Simulation summary

Crystal & Symmetry & Case & measured & Method & Remark & Result \\
\hline
gray antimony (Sb) & - & +2% isotropic strain within the (0001) plane & - & DFT (PBEsol) & - & ε⊥ (normal to the (0001) plane) -2.013 % \\
Zn₆S₅Te & Cm & +1% strain applied along the [100] axis & - & DFT (PBE) & - & lattice parameter along the a axis 20.66 Å; b-axis lattice constant 3.929 Å; c lattice constant 6.828 Å; mass density 4.333 g/cm³; average nearest-neighbor distance ⟨dNN⟩ 2.382 Å; smallest first-neighbour distance of zinc 2.328 Å \\
ordered Mg₀.₂₅Hg₀.₅Zn₀.₂₅O & Pmmm & - & - & MACE-MPA-0 (machine-learned potential) & - & formation energy per atom -0.98 eV per atom \\
Cs2Pb2Cl3I3 & P-4m2 & at 1.5 GPa & - & DFT (PBE) & - & lattice parameter along the a axis 5.931 Å; c lattice constant 12.01 Å; mass density 4.588 g/cm³; average nearest-neighbor distance ⟨dNN⟩ 3.138 Å; smallest first-neighbour distance of iodine 3.016 Å; distance from iodine to the furthest atom in its first coordination sphere 3.244 Å \\
rock-salt CaS & Fm-3m & +2.25% shear strain between [110] and [001] & unstrained CaS (Fm-3m): band gap 4.4 eV & B3PW91 & - & computed band-gap energy 4.22 eV \\
SbNbO₄ & P2₁/c & initial space group P1̄ & - & DFT (r2SCAN) & - & shortest interatomic distance involving Nb 1.797 Å \\
WTaO4 & Pmn21 & at 12 GPa & - & DFT (PBEsol) & - & average volume per atom 10.6 Å³/atom \\
Zr2N2O & I4/mmm & - & - & DFT (r2SCAN) & doubtful & me* 0.37 m_0 \\
Ti2TaVO8 & Pmm2 & +1.5% shear strain between [100] and [001] & - & DFT (PBE) & - & net magnetization 0.13 μ_B/atom \\
lead selenide (PbSe) & P6₃/mmc & - & PbSe (Fm-3m): volume 28.71 Å³/atom (diffraction) & DFT (PBE) & - & average volume per atom 37.0 Å³/atom \\
ScB3N4 & Pmm2 & - & - & DFT-LDA & - & DOS within ~0.2 eV of EF 0.114 states/eV per atom \\
In₂PBr & R3m & - & - & DFT-LDA & - & formation energy per atom -0.28 eV per atom \\
Ga4PBi2Sb & I-42m & - & - & PBE+D3(BJ) & - & formation energy per atom -0.06 eV per atom \\
La3FeAl2O9 & P4/mmm & - & - & DFT-LDA & doubtful & largest atomic spin magnetic moment 2.030 μ_B \\
Ga₃AlIn₂N₆ & P31m & - & - & PBE0 & - & computed Eg (direct) 3.124 eV \\
Sn2Si3Ge5 & R3m & - & - & PET-OMat-S (machine-learned potential) & - & formation energy per atom 0.08 eV per atom \\
cinnabar HgTe & P3121 & - & HgTe (F-43m): shear modulus 14.7 GPa, Young's modulus 39.4 GPa (290 K, Hill average from single-crystal stiffnesses) & revPBE & - & Hill shear modulus 9.29 GPa; VRH-averaged elastic modulus E 24.59 GPa; elastic stiffness coefficient c11 35.32 GPa; elastic stiffness coefficient c12 16.13 GPa; elastic stiffness coefficient c13 16.18 GPa \\
NaLiNb2O6 & R3 & -2.4% biaxial strain in the (0001) plane & - & DFT (PBEsol) & - & directional harmonic mean hole mass ⟨1/mh*⟩⁻¹ 2.342 m_0; strain energy Es 9.615 meV atom⁻¹; average in-plane stress (σxx + σyy)/2 (tensile > 0) -5.516 GPa \\
CdZnWO₄ & Pmc2₁ & - & - & r2SCAN+rVV10 & doubtful: it includes the strain energy of another functional's geometry & formation energy per atom -1.59 eV per atom \\
Li2Zn2InSb & R3m & - & - & MACE-MPA-0 (machine-learned potential) & - & average volume per atom 21.0 Å³/atom \\
SbSe₃ & P4/mmm & in the unit cell of AgSe₃ & - & DFT (PBEsol) & - & DOS within ~0.2 eV of EF 0.488 states/eV per atom; average vF 11.96 10⁵ m/s \\
MgAl₂ZrO₆ & R32 & pressure: 1.5 GPa & - & PET-OMat-S (machine-learned potential) & - & average volume per atom 9.6 Å³/atom \\
Pb₂HfSnO₆ & P4mm & - & - & rSCAN & - & average volume per atom 13.8 Å³/atom \\
Hf₂TiSiO₈ & I4̄m2 & +2% isotropic strain within the (001) plane & - & DFT-LDA & - & directional harmonic mean hole mass ⟨1/mh*⟩⁻¹ 2.971 m_0; strain energy Es 10.58 meV atom⁻¹; average in-plane stress (σxx + σyy)/2 (tensile > 0) 7.613 GPa \\
MgTiNi2Bi2 & R3m & +2% biaxial strain in the (0001) plane & - & DFT (PBEsol) & - & ε⊥ (normal to the (0001) plane) -1.408 % \\
HfPtSi & F4̄3m & - & - & GW (G0W0@PBE) & - & computed band-gap energy 1.72 eV \\
palladium(II) selenide (PdSe) & P4₂/m & -1.2% strain applied along the [110] axis & unstrained PdSe (B34, PdS type, P42/m): c = 6.918 Å; unstrained PdSe (P42/m): density 7.8 g/cm³ & DFT (PBEsol) & - & c lattice constant 6.938 Å; mass density 7.920 g/cm³; average nearest-neighbor distance ⟨dNN⟩ 2.432 Å; smallest first-neighbour distance of selenium 2.423 Å; distance from selenium to the furthest atom in its first coordination sphere 2.453 Å; strain averaged over the two transverse directions 0.469 % \\
potassium hexafluorostannate (K₂SnF₆) & P3̄ & - & - & DFT (PBE) & doubtful & directional harmonic mean hole mass ⟨1/mh*⟩⁻¹ 6.490 m_0 \\
TaAs & I41md & -0.75% biaxial strain in the (001) plane & - & DFT-LDA & - & average volume per atom 16.6 Å³/atom \\
Sc4InN5 & I4/mmm & - & - & DFT (PBE) & - & average volume per atom 11.9 Å³/atom \\
AuCd3 & Pm-3m & -0.8% biaxial strain in the (001) plane & unstrained AuCd3 (P63cm): volume 20.38 Å³/atom (diffraction) & MACE-MPA-0 (machine-learned potential) & - & average volume per atom 20.3 Å³/atom \\
Hf₃NbSe₈ & C2/m & - & - & vdW-DF-cx & - & formation energy per atom -1.09 eV per atom \\